With PBEsol+D3(BJ), we obtain for α-quartz SiO2 (+1% isotropic strain within the (0001) plane) a volume per atom of 12.6 Å³ per atom. In experiments on unstrained SiO2 (P3221), the volume is 12.57 Å³/atom (diffraction).
With r²SCAN, we obtain for ordered Sc0.5In0.5N (space group R-3m, rhombohedral) (under 8 GPa) a volume per atom of 11.6 Å³ per atom.
Calculations on ordered W0.5Mo0.5 (space group P4/mmm, tetragonal) with RPBE yield a volume per atom of 16.2 Å³ per atom.
With LDA, we obtain for MoFeAl6 (space group C2/m, monoclinic) (+2.4% isotropic strain within the (100) plane) a volume per atom of 14.1 Å³ per atom.
With PET-MAD-S 1.6 (machine-learned potential), we obtain for Ti2ZrMoC4 (space group P2/m, monoclinic) a volume per atom of 10.9 Å³ per atom.
With LAK, we obtain for NiSi2 (space group Fm-3m) (+1.2% uniaxial strain along [001]) a volume per atom of 13.3 Å³ per atom. In the lab, unstrained NiSi2 (Fm-3m) shows a volume of 13.17 Å³/atom (diffraction).
With SevenNet-0 (machine-learned potential), we obtain for Ca2MoFeSi2 (space group P-4m2) (at 1.5 GPa) a volume per atom of 19.4 Å³ per atom.
With PET-OMat-S (machine-learned potential), we obtain for Nb5N6 (space group P6_3/mcm, hexagonal) a volume per atom of 11.4 Å³ per atom. In experiments on Nb5N6 (P63/mcm), the volume is 11.02 Å³/atom (diffraction).